{"compound": "GaAlP2", "space_group": "P-4m2", "system": "1/1 SL", "method": "GGA-PBE", "remark": "doubtful", "CBM effective mass [m0]": 0.49}
{"compound": "HfZrCo4", "space_group": "F-43m", "system": "1 + 1 superlattice", "method": "r²SCAN", "average volume per atom [Å3/atom]": 13.2}
{"compound": "NiCoP2", "space_group": "P-3m1", "method": "r²SCAN", "density of electronic states g(E) within roughly 0.4 eV on either side of the Fermi level [states/eV per atom]": 0.539}
{"compound": "WSTe", "system": "ultrathin sheet, parallel bilayer, S-on-W stacking", "method": "r²SCAN+rVV10", "remark": "doubtful", "EA [eV]": 3.06}
{"compound": "Sc2SeTe2", "system": "ultrathin sheet, 180°-twisted bilayer, Te-on-Se stacking", "method": "LDA", "remark": "doubtful", "EA [eV]": 5.27}
{"compound": "W4AlTi", "space_group": "Cmmm", "system": "1/1 SL", "method": "GGA-PBE", "heat of formation [eV atom⁻¹]": -0.01}
{"compound": "PbAlAu2O4", "space_group": "P-6m2", "system": "2/2 SL", "method": "SevenNet-0 (machine-learned potential)", "modulus of rigidity (Hill average) [GPa]": 28.29, "isotropic Young's modulus in the Voigt–Reuss–Hill (VRH) scheme [GPa]": 79.39, "polycrystalline Poisson's ratio ν (Hill average)": 0.403, "aggregate compressional wave velocity VP [km/s]": 4.151, "polycrystalline shear wave velocity [km/s]": 1.673, "elastic-constant Debye temperature TD [K]": 232.8}
{"compound": "AlCdC2Ni6", "space_group": "P4/mmm", "system": "1 + 1 superlattice", "method": "optB88-vdW", "calculated band gap [eV]": 0.00}
{"compound": "ideal beta-cristobalite GeO2", "method": "GGA-PBEsol", "average volume per atom [Å3/atom]": 20.8, "measured": "GeO2 (P42/mnm): volume 9.26 Å³/atom (diffraction)"}
{"compound": "NbS2", "system": "ultrathin sheet, double layer, 180° relative rotation, S facing a hollow of the other layer", "method": "r²SCAN", "work function Φ [eV]": 6.25}
{"compound": "WSSe", "system": "ultrathin sheet, parallel bilayer, S-on-W stacking", "method": "HSE06@PBE", "remark": "doubtful", "EA [eV]": 2.97}
{"compound": "NbYO4", "space_group": "I-4m2", "method": "GGA-PBEsol", "calculated band gap [eV]": 1.90, "measured": "NbYO4 (C2/c): band gap 4.1 eV"}